r2SCAN predicts that Zn4AsPN6 in Cm (+1% biaxial strain in the (010) plane) has a unit-cell parameter a of 5.566 Å, a length of lattice vector b of 9.393 Å, a cell length c of 5.096 Å, a D_calc of 5.627 g/cm³, a ⟨d_NN⟩ of 1.801 Å and a shortest P–neighbor distance in the first coordination shell of 1.623 Å. MACE-MPA-0 (machine-learned potential) gives Bi2O2Sr5 in P4/mmm an elastic modulus C44 of 26.42 GPa, a polycrystalline Poisson's ratio ν (Hill average) of 0.261, a longitudinal wave speed c_L in a polycrystal of 3.686 km s⁻¹, an isotropic aggregate V_S of 2.096 km s⁻¹ and a θ_D from the mean sound velocity of 224.8 K. r2SCAN+D3(BJ) predicts that CH2N4 in P1 (at a pressure of 2 GPa) has a V/N of 9.1 A^3/atom. SevenNet-l3i5 (machine-learned potential) gives Mg4ZnCdO6 in C2/m a V/N of 10.5 A^3/atom. HSE06 gives Cu2HgGeS2Se2 in C2 a calculated direct gap E_g,dir of 0.833 eV and a directional harmonic mean hole mass ⟨1/m_h*⟩⁻¹ of 0.247 m0. PBEsol gives BaIrLa2 in R3m a density of electronic states g(E) within roughly 0.2 eV on either side of the Fermi level of 0.979 states/eV per atom and a ⟨v_F⟩ of 2.873 10⁵ m/s. When O4TiZr (alloy, Pbcn) is measured, the formation enthalpy is -2024 kJ/mol (298 K, oxide-melt solution calorimetry). r2SCAN predicts that O4TiZr in I-4m2 has a ΔH_f of -3.48 eV atom⁻¹. HSE06 predicts that Cu4HfSc in P4/mmm has a ΔH_f of -0.19 eV atom⁻¹. optB88-vdW predicts that O3SiZn in P-1 has an average electron effective mass of 0.42 m0. HISS predicts that As5In7P2 in R3m has a V/N of 27.1 A^3/atom. PBEsol predicts that Ba2O6YZr in C2/m (remark: without LO-TO splitting) has a top zone-centre optical mode of 711 cm^-1. PBEsol predicts that Cd2Zn3Te5 in I-4m2 has a V/N of 30.3 A^3/atom.